Compound  Symmetry  Case  Functional  Remark  Result  measured
monoclinic ZnB12O14(OH)10  P2_1/c, #14  -  r2SCAN+D4  -  calculated min. direct gap 6.51 eV  -
skutterudite CoAs3  Im-3, #204  -  r2SCAN0  -  calculated bandgap energy 1.22 eV  band gap 0.18 eV (polycrystal, approximate, thermal activation, hot-pressed, Hall coefficient vs temperature)
bowieite (Rh2S3)  -  -  r2SCAN meta-GGA  -  calculated min. direct gap 0.46 eV  band gap 0.8 eV (orthorhombic, thermal gap)
β-LiGaO2  -  on the r2SCAN structure  G0W0 from r2SCAN  -  calculated bandgap energy 6.16 eV  band gap 5.6 eV (orthorhombic)
C14 Laves phase NbFe2  P6_3/mmc, #194  -  r2SCAN meta-GGA  -  net magnetization 1.48 μ_B/atom  -
AlSb  -  -  revPBE  without LO-TO splitting  highest Γ-point phonon frequency 300 cm^-1  highest zone-centre phonon 319 cm⁻¹ (infrared reststrahlen reflectivity)
orthorhombic HgCl2  Pnma, #62  -  revTPSS  it relaxed far from the starting structure  lattice parameter along the a axis 17.376 Å; unit cell dimension b 6.391 Å; c-axis lattice parameter 4.047 Å  a = 12.776, b = 5.986, c = 4.333 Å (on the paper's own axes)
B19 TiPt  -  -  B3LYP  -  cell volume per atom 15.9 Å³/atom  TiPt (Pm-3m): volume 16.26 Å³/atom (diffraction)
rhombohedral Ag5IO6  R-3c, #167  -  LAK  -  calculated min. direct gap 0.46 eV  band gap 1.4 eV (optical)
InI  Cmcm  on the r2SCAN+rVV10 structure  diffusion Monte Carlo  -  cohesive energy per atom 2.45 eV/atom  cohesive energy 2.35 eV per atom
nine-layer rhombohedral BaRuO3  -  -  r2SCAN+rVV10  without LO-TO splitting  highest Γ-point phonon frequency 643 cm^-1  highest zone-centre phonon 625 cm⁻¹ (9-layer polytype, single crystal, 300 K, Raman scattering)
zinc-blende GaSb  F-43m  on the r2SCAN+rVV10 structure  r2SCAN meta-GGA  -  ε_∞ 15.2  electronic permittivity 14.44 (zincblende, 4 K, infrared reflectivity)
anatase TiO2  I41/amd  -  HSEsol  -  lattice parameter along the a axis 3.740 Å; c-axis lattice parameter 9.498 Å  a = 3.79, c = 9.51 Å (anatase)
LaSbS2Br2  P21/c  on the r2SCAN+rVV10 structure  LC-ωPBE  -  calculated min. direct gap 7.79 eV  -
monoclinic KSb5S8  Pc, #7  on the r2SCAN+rVV10 structure  LC-ωPBE  -  calculated min. direct gap 6.55 eV  optical gap 1.82 eV (crystalline)
rhombohedral In(OH)3  R-3, #148  on the r2SCAN structure  DD-RSH-CAM with spin-orbit coupling  -  calculated bandgap energy 6.75 eV  In(OH)3 (Im-3): band gap 5.17 eV